Computed values

Calculations on a (110) slab of MoTa<sub>2</sub>N<sub>3</sub> [Pmc2<sub>1</sub>] (8.2 Å film) with r2SCAN yield a theoretical energy band gap of 0.00 eV. Calculations on the (100) surface of Fe3Al [I4/mmm] (4.0 Å film) with PBEsol yield a theoretical energy band gap of 0.00 eV. In experiments on bulk Fe3Al (Fm-3m), the band gap is 0 eV (metallic, no gap). With r2SCAN, we obtain for BaSrIrAl [Cm] a theoretical energy band gap of 0.00 eV. With PBEsol, we obtain for a (010) slab of GeO<sub>2</sub> [Cc] (8.9 Å film) (remark: doubtful: the cell isn't fully relaxed) a theoretical energy band gap of 3.07 eV. Measurements on bulk GeO2 (rutile, P42/mnm) find a band gap of 4.68 eV (10 K, optical absorption). With r2SCAN, we obtain for TaPO<sub>5</sub> [P4/nmm] a theoretical energy band gap of 4.34 eV. With HISS, we obtain for the (010) surface of Pb4SnSe2Te3 [Imm2] (12.6 Å film) (remark: doubtful: the k-points may have missed a band edge, or a crossing of bands) a theoretical energy band gap of 1.51 eV. With rVV10, we obtain for Sc<sub>4</sub>C<sub>2</sub>F<sub>3</sub> [P-3m1] a theoretical energy band gap of 0.00 eV. With HISS, we obtain for a (010) slab of ordered In<sub>0.5</sub>Ga<sub>0.5</sub>P<sub>0.75</sub>As<sub>0.25</sub> [Cm] (6.0 Å film) a theoretical energy band gap of 1.96 eV. Calculations on Ta<sub>2</sub>Si [Pnma] with HSE12s yield a theoretical energy band gap of 0.00 eV. In the lab, Ta2Si (I4/mcm) shows a band gap of 0 eV (metallic, no gap). With HSE06, we obtain for a (110) slab of AlWTa<sub>2</sub> [P4/mmm] (9.4 Å film) a theoretical energy band gap of 0.00 eV. Calculations on InZnScY [F-43m] with PBEsol yield a theoretical energy band gap of 0.00 eV. With HSE06, we obtain for a (110) slab of ordered PbSe<sub>0.5</sub>Te<sub>0.5</sub> [I4<sub>1</sub>/amd] (8.9 Å film) a theoretical energy band gap of 1.52 eV. Experimentally, bulk PbSe0.5Te0.5 (alloy, Fm-3m) has a band gap of 0.3 eV (300 K, optical gap). With HSE06, we obtain for a (100) slab of MgSeO<sub>3</sub> [Pnma] (8.8 Å film) a theoretical energy band gap of 4.83 eV. Calculations on a (100) slab of Ni<sub>3</sub>Mn [I4/mmm] (8.8 Å film) with PBEsol yield a theoretical energy band gap of 0.00 eV. Experiment gives bulk Ni3Mn (ordered fcc, Pm-3m) a band gap of 0 eV (metallic, no gap). With HSE12s, we obtain for a (11-20) slab of AlAuNb [P-6m2] (8.7 Å film) a theoretical energy band gap of 0.00 eV. Calculations on BiSbSe<sub>3</sub> [Cm] with BLYP+D3 yield a theoretical energy band gap of 0.49 eV.